DFT results

formula & space group & case & method & result & observed \\
\hline
GaScIn$_2$N$_4$ & No. 8 & +2% biaxial (100) strain at constant perpendicular cell length & LAK & calculated smallest direct gap 2.032 eV & - \\
anatase-type ZrO2 & I41/amd & at 4 GPa & DFT-HSE06 & calculated smallest direct gap 5.874 eV & ZrO2 (monoclinic, P21/c) at ambient pressure: smallest direct gap 5.3 eV (electron energy loss spectroscopy) \\
Cd3ZnS3Te & R3m & - & vdW-DF & calculated smallest direct gap 0.775 eV & - \\
CdPb$_2$Zn$_2$Se$_5$ & No. 160 & - & DFT-HSE06 & calculated smallest direct gap 1.903 eV; hole mass (harmonic mean over directions) 0.573 m_e & - \\
MgGaAlSeS$_2$Te & No. 1 & (001) biaxial strain, ε = +0.8% & HSE12 & calculated smallest direct gap 3.327 eV; energy relative to the unstrained cell 0.466 meV/atom; mean in-plane stress, positive in tension 0.363 GPa & - \\
alpha-lead(IV) oxide & - & uniaxial [100] strain of +1% & DFT-HSE06 & calculated smallest direct gap 0.349 eV; energy relative to the unstrained cell 0.451 meV/atom; uniaxial stress, positive in tension 1.042 GPa & - \\
K$_2$PtSe$_2$ & No. 71 & shear strain of +1.5% between the [100] and [010] directions & DFT-HSE06 & calculated smallest direct gap 2.613 eV & - \\
lead hafnium oxide & No. 160 & under an applied pressure of 5 GPa & DFT-PBEsol & calculated smallest direct gap 2.870 eV & PbHfO3 (perovskite, Pbam) at ambient pressure: band gap 3.4 eV (optical measurement) \\
Mg$_2$CdZnO$_4$ & No. 47 & - & SCAN0 & calculated smallest direct gap 3.546 eV & - \\
lutetium hafnate & No. 12 & - & DFT-PBEsol & calculated smallest direct gap 4.283 eV & - \\
AgCuHgSiTe$_4$ & No. 82 & - & HSEsol & calculated smallest direct gap 0.742 eV; hole mass (harmonic mean over directions) 0.179 m_e & - \\
ordered Mg$_{0.75}$Cd$_{0.25}$O & No. 47 & - & DFT-HSE06 & calculated smallest direct gap 4.239 eV & - \\